1. TlLaS2 in R-3m, P2/m atomic arrangement with 50% mixed pairs: r²SCAN average volume per atom 29 Å^3/atom
2. Zn2Cd2MgO5 in P1, P1-ordered: r²SCAN average volume per atom 13 Å^3/atom
3. AlRu4 in I4/m: GGA-PBEsol average volume per atom 13 Å^3/atom
4. Bi2LaO4Cl in P4/mmm, +0.5% (001) biaxial strain: CHGNet 0.3.0 (machine-learned potential) average volume per atom 18 Å^3/atom
5. Ru3Al2B2 in Cmmm: HSE06 average volume per atom 11 Å^3/atom
6. Nb3ScC2P2 in P3m1: GGA-PBEsol average volume per atom 14 Å^3/atom
7. SnK2MgS4 in P-42m: GGA-PBEsol average volume per atom 29 Å^3/atom
8. lithium niobite (NbLiO2), uniaxial [11-20] strain of -2.4%: r²SCAN average volume per atom 9 Å^3/atom; vs measured: unstrained NbLiO2 (P63/mmc): volume = 9.66 Å³/atom (diffraction)
9. C10H4Br2N4S4 in P21/c, at 2 GPa: r2SCAN+D3(BJ) average volume per atom 13 Å^3/atom; vs measured: C10H4Br2N4S4 (P21/c) at ambient pressure: volume = 15.41 Å³/atom (296 K, diffraction)
10. alpha-CdUO4, +4.5% (0001) biaxial strain: r2SCAN+SOC average volume per atom 13 Å^3/atom; vs measured: unstrained CdUO4 (Cmmm): volume = 14.09 Å³/atom (diffraction)
11. ZrK2PoO6 in P4/mmm, P4/mmm atomic arrangement with 33% mixed pairs: PET-MAD-S 1.6 (machine-learned potential) average volume per atom 14 Å^3/atom
12. SnCd2PbSe4 in Pmmm: LDA average volume per atom 24 Å^3/atom
13. S in P21/c, -2.4% (100) biaxial strain: PET-OMat-S+D3(BJ) (machine-learned potential) average volume per atom 23 Å^3/atom; vs measured: unstrained S (P21/c): volume = 24.41 Å³/atom (diffraction)
14. NaCaLaBr6 in P3: PET-MAD-S 1.6 (machine-learned potential) average volume per atom 28 Å^3/atom
15. Y2TeS in R-3m: PET-OMat-S (machine-learned potential) average volume per atom 25 Å^3/atom
16. SnPb4Se2Te3 in Imm2, +1.5% (010) biaxial strain: GFN1-xTB (tight binding) average volume per atom 28 Å^3/atom